## Pb2ZrHfO6 [Pmm2]
PBE results
atomic volume: 15 Å^3/atom

## orthorhombic AgInCuSn [Pmn2₁]
PBE+D3(BJ) results
electronic density of states near the Fermi level (within about 0.2 eV): 0.357 states/eV per atom

## trigonal Sr₃SiSe [P3m1], at 2 GPa
PET-OMat-S (machine-learned potential) results
atomic volume: 33 Å^3/atom

## tetragonal KGaF₄ [I-4m2]
PBEsol results
orientationally averaged effective hole mass (harmonic average): 3.663 m0
GH: 13.87 GPa
Hill Young's modulus EH: 35.32 GPa
elastic modulus C11: 54.67 GPa
elastic modulus C12: 19.94 GPa

## cubic V₆GaSi [Pm-3], -4.5% biaxial strain in the (001) plane
PBEsol results
density: 6.821 g/cm³
mean NN distance: 2.293 Å
d_min(Si–first shell): 2.525 Å
maximum distance from Si to its first-shell neighbors: 2.664 Å
perpendicular strain ε⊥ along the (001) normal: 4.566 %

## hexagonal ordered W₀.₇₅Mo₀.₂₅S₂ [P-6m2], -2.25% biaxial strain in the (0001) plane, other dimensions held
PBE+D3(BJ) results
remark: without LO-TO splitting
maximum zone-center phonon frequency (no LO-TO splitting): 477 cm⁻¹

## orthorhombic CdSSe₄ [Pmn2₁], +1.6% uniaxial strain along [100], other dimensions held
MACE-MPA-0+D3(BJ) (machine-learned potential) results
strain energy per atom: 1.242 meV per atom
uniaxial stress (+ tensile, − compressive): 0.784 GPa

## wurtzite BAs [P63mc], +2% biaxial strain in the (0001) plane
WC results
strain energy per atom: 11.91 meV per atom
half-trace of the in-plane stress tensor (compression negative): 7.105 GPa

## trigonal LiPdO₆Cl [P312]
PBE results
GH: 27.33 GPa
Hill Young's modulus EH: 72.77 GPa
elastic modulus C11: 241.2 GPa
elastic modulus C12: 97.48 GPa
elastic modulus C13: 10.40 GPa

## cubic HfGe [F-43m]
PBE results
calculated bandgap: 0.2 eV
experimental value: HfGe (Pnma): band gap = 0 eV (metallic, no gap)

## trigonal La₂YAl₃O₉ [P-3m1], +0.8% uniaxial strain along [11-20]
r2SCAN results
strain averaged over the two transverse directions: -0.168 %

## monoclinic Bi₂S₃ [C2/m]
PBE+D3(BJ) results
enthalpy of formation: -0.4 eV/atom
experimental value: Bi2S3 (orthorhombic, Pnma): formation enthalpy = -143.1 kJ/mol (298 K)

## monoclinic Si₂CGe [Cm], -3.6% biaxial strain in the (010) plane
AM05 results
electronic density of states near the Fermi level (within about 0.2 eV): 0.101 states/eV per atom

## orthorhombic SnNiSbF₇ [Cmcm]
r2SCAN results
magnetic moment per atom: 0.4 μB/atom

## 2H-WSe₂ [P6₃/mmc], +3.6% biaxial strain in the (0001) plane, other dimensions held
PBE+D3(BJ) results
remark: doubtful
total (electronic + ionic) dielectric constant: 13
experimental value: unstrained WSe2 (P63/mmc): static permittivity = 9 (along c)

## rhombohedral PdCo₃GeSi₃ [R3], +2% biaxial strain in the (0001) plane, other dimensions held
PBE results
electronic density of states near the Fermi level (within about 0.2 eV): 0.451 states/eV per atom
strain energy per atom: 10.57 meV per atom
half-trace of the in-plane stress tensor (compression negative): 6.400 GPa